DFT results

Within PET-OMat-S (machine-learned potential), Sn2GePb5 in #6 (+3% biaxial strain in the (001) plane) (remark: without LO-TO splitting) is found to have a highest zone-center phonon of 152 cm-1.

Within DFT (PBEsol), Ba2HFBr2 in #115 (remark: without LO-TO splitting) is found to have a highest zone-center phonon of 804 cm-1.

GaAl2As3 in #71 was studied in DFT-LDA (remark: without LO-TO splitting), where its highest zone-center phonon equals 247 cm-1.

fergusonite lanthanum niobate (-1.2% biaxial strain in the (001) plane) was studied in DFT (PBEsol) (remark: without LO-TO splitting), where its highest zone-center phonon equals 785 cm-1. Measurements on unstrained LaNbO4 (monoclinic fergusonite, C2/c) find a highest zone-centre phonon of 803.4 cm⁻¹ (powder, 300 K, Raman spectroscopy).

NbRu3B in Pm-3m was studied in SevenNet-l3i5 (machine-learned potential) (remark: without LO-TO splitting), where its highest zone-center phonon equals 531 cm-1.

V4CrNi in #123 was studied in HSEsol (remark: without LO-TO splitting), where its highest zone-center phonon equals 346 cm-1.

TaVW2 in #10 was studied in SevenNet-0 (machine-learned potential) (remark: without LO-TO splitting), where its highest zone-center phonon equals 202 cm-1.

Within r2SCAN+D3(BJ), LuFClI in #160 (on the lattice of LaFClI) (remark: without LO-TO splitting) is found to have a highest zone-center phonon of 263 cm-1.

AgAu5Ga2 in #139 was studied in DFT (PBEsol) (remark: without LO-TO splitting), where its highest zone-center phonon equals 174 cm-1.

PbBrI in #11 (-1% biaxial strain in the (100) plane) was studied in rVV10 (remark: without LO-TO splitting), where its highest zone-center phonon equals 120 cm-1.

Within rVV10, InGaS2Se in Cmc21 (-1.5% uniaxial strain along [010]) (remark: without LO-TO splitting) is found to have a highest zone-center phonon of 353 cm-1.

Within r2SCAN meta-GGA, ScBr2I in #63 (remark: without LO-TO splitting) is found to have a highest zone-center phonon of 281 cm-1.

Within SevenNet-l3i5 (machine-learned potential), Cu3PSe4 (copper selenophosphate) in #215 (+0.5% biaxial strain in the (001) plane) (remark: without LO-TO splitting) is found to have a highest zone-center phonon of 271 cm-1.

Nb2WSi6 in #21 was studied in PET-OMat-S (machine-learned potential) (remark: without LO-TO splitting), where its highest zone-center phonon equals 410 cm-1.

ReMn2Ga in Fm-3m was studied in MACE-MPA-0 (machine-learned potential) (remark: without LO-TO splitting), where its highest zone-center phonon equals 240 cm-1.

Within HSE06 hybrid DFT, rutile tin dioxide (+1.5% biaxial strain in the (100) plane) (remark: without LO-TO splitting) is found to have a highest zone-center phonon of 763 cm-1. Measurements on unstrained SnO2 (rutile, P42/mnm) find a highest zone-centre phonon of 782 cm⁻¹ (single crystal, B2g, Raman active).

Within DFT (PBEsol), B7PSb6 in #119 (remark: without LO-TO splitting) is found to have a highest zone-center phonon of 650 cm-1.

Within rVV10, WO2F2 in Cmcm (remark: without LO-TO splitting) is found to have a highest zone-center phonon of 792 cm-1.

Within DFT (PBEsol), SrO2 in Cmcm (+1.5% uniaxial strain along [001]) (remark: without LO-TO splitting) is found to have a highest zone-center phonon of 901 cm-1. Experimentally, unstrained SrO2 (I4/mmm) has a highest zone-centre phonon of 865 cm⁻¹ (powder, Raman).

Within MACE-MPA-0 (machine-learned potential), tetragonal Cu3AsS4 (+3% uniaxial strain along [100]) (remark: without LO-TO splitting) is found to have a highest zone-center phonon of 285 cm-1.

Ga4Te3Se in #156 was studied in r2SCAN+D3(BJ) (remark: without LO-TO splitting), where its highest zone-center phonon equals 294 cm-1.

Within HSE06 hybrid DFT, InY2Ag in #123 (remark: without LO-TO splitting) is found to have a highest zone-center phonon of 153 cm-1.

Zr4Ti4SiGe3 in I4mm was studied in PET-MAD-S 1.6 (machine-learned potential) (remark: without LO-TO splitting), where its highest zone-center phonon equals 321 cm-1.

Within SevenNet-0 (machine-learned potential), Sc9Hf2Zr in #71 (remark: without LO-TO splitting) is found to have a highest zone-center phonon of 161 cm-1.